* Hf2CoAl3 (R-3m): r2SCAN meta-GGA theoretical energy band gap 0.00 eV
* ordered Mg0.25Cd0.75Se (P-43m), start: r²SCAN: GW (G₀W₀@r²SCAN) theoretical energy band gap 2.38 eV
* RbSe3Tl (P2_1/c): r²SCANh theoretical energy band gap 1.74 eV
* CaCoCr2Mg28O32 (Fmm2): HSE06 hybrid DFT theoretical energy band gap 2.12 eV
* zircon-type LuO4V: HSE06 hybrid DFT theoretical energy band gap 4.48 eV [measured: band gap = 3.8 eV (single crystal)]
* Be15CuO16 (Cm): HSE06 hybrid DFT theoretical energy band gap 3.44 eV
* shortite C3Ca2Na2O9: DD-r²SCANH theoretical energy band gap 9.13 eV [measured: optical gap = 6.05 eV (powder, UV cutoff edge in diffuse reflectance)]
* CdGa2Se2 (R-3m): HSE06 hybrid DFT theoretical energy band gap 0.58 eV
* Hg3SeS2 (Cc): r²SCAN+rVV10 theoretical energy band gap 0.00 eV
* Br8Ca3Pb (P6_3mc): HSEsol theoretical energy band gap 4.91 eV
* Y8V7MoO32 (I-4): B3LYP theoretical energy band gap 1.87 eV
* CdHgMg2S4 (Pc): r²SCAN+rVV10 theoretical energy band gap 2.22 eV